film of Ti3Co on a-HfO2 by r2SCAN (remark: a learned potential made the glass) => workfunction of the detached gate metal 3.59 eV, W_sep (unrelaxed) 3.72 J m⁻²
film of Cu2ZnGeS4(110) on Y3GaO6(110) by r2SCAN+rVV10 => work of separation per unit area 0.925 J m⁻², shortest interfacial contact distance 1.94 Å, interface dipole potential 1.11 eV
CaPtGa (Pnma) by r2SCAN => volume per atom 19.8 Å3/atom; vs experiment: volume = 20.14 Å³/atom (diffraction)
film of B13C2(0001) on Au(111) by r2SCAN+rVV10 => work of separation per unit area 2.98 J m⁻², shortest interfacial contact distance 2.16 Å, V_CPD 0.0641 eV